compound; space group; case; functional; remark; result; experiment
Ca2Pt3Sn5; Cmc21, No. 36; (100) slab; r2SCAN; -; surface energy per unit area 0.9 J m⁻²; -
Sr6SnO8; Fm-3m, No. 225; -; Boltzmann equation in r²SCAN; -; "coherence fraction κ_C/(κ_P + κ_C) at 300 K from r2SCAN BTE calculations 6.29 %; r2SCAN Boltzmann-transport lattice thermal conductivity anisotropy (highest/lowest direction) at 300 K 1.00; minimum principal component of κ_ph(300 K) from the BTE at the r²SCAN level 5.39 W/m-K; average phonon linewidth-to-frequency ratio at 300 K from the Boltzmann transport equation with r2SCAN 2.59 %; lattice thermal conductivity (κ_xx + κ_yy + κ_zz)/3 at 300 K in r2SCAN 5.39 W/m-K"; -
Fe6AlGe; P4/mmm, No. 123; (111) slab; r2SCAN; -; surface energy per unit area 2.1 J m⁻²; -
Li2AuIn; F-43m, No. 216; -; r2SCAN; -; theoretical E_g 0.0 eV; -
iron tetraphosphide (FeP4); C2221, No. 20; -; r²SCAN+rVV10; -; magnetic moment 0.0 μB/atom; -
Sr2PCl; R-3m, No. 166; (0001) slab; r²SCAN+rVV10; may be polar; surface energy per unit area 0.9 J m⁻²; -
In2V2O7; Fd-3m, No. 227; (111) slab; r2SCAN; -; surface energy per unit area 0.8 J m⁻²; -
InAsSe; Pnma, No. 62; -; HSE06; -; theoretical smallest valence-to-conduction band separation at the same k-point 1.27 eV; -
Ru8Rh; I4/mmm, No. 139; -; r2SCAN; -; enthalpy of formation 0.1 eV atom⁻¹; -
ilmenite-type zinc metatitanate; -; -; HSE06; -; theoretical E_g 4.8 eV; band gap 3.1 eV
ordered CuInSe1.5S0.5; C2, No. 5; -; DD-r²SCANH with spin-orbit coupling; -; theoretical E_g 0.6 eV; CuInSe1.5S0.5 (alloy, I-42d): band gap 1.1 eV (film, 295 K, optical transmission)
TiSn2O4; P42/mbc, No. 135; -; r²SCAN+U; -; "volumetric mass density 5.36 g/cc; formation energy ΔE_cp relative to the most competing phases 23 meV per atom"; -